Crystal & Symmetry & Case & Theory & Result & lab value \\
\hline
tetragonal LiBiO$_2$ & P4mm & +1.5% biaxial strain in the (100) plane & vdW-DF2 & atomic volume 16.0 Å3/atom & unstrained LiBiO2 (Ibam): volume 14.51 Å³/atom (diffraction) \\
Ru3Ir & P-3m1 & +2% biaxial strain in the (11-20) plane & vdW-DF-cx & calculated band-gap energy 0.00 eV & - \\
cubic Zr$_3$Mg & Pm-3m & - & PET-OMat-S (machine-learned potential) & E$_{form}$ 0.02 eV atom⁻¹ & - \\
alpha-quartz-type AlPO$_4$ & - & -1.6% biaxial strain in the (11-20) plane & PBE & energy relative to the unstrained structure 1.922 meV per atom; mean in-plane stress σ$_∥$ (positive = tensile) -1.308 GPa & - \\